ilmenite zinc metastannate, -3% strain applied along the [0001] axis by HSE -> computed minimum direct band gap 3.488 eV, hole effective mass (harmonic mean over directions) 2.950 m_e, total energy per atom referenced to zero strain 6.396 meV atom⁻¹, uniaxial stress σ (positive in tension) -5.654 GPa [expt.: unstrained ZnSnO3 (R-3): band gap = 3.7 eV (powder, optical absorption)]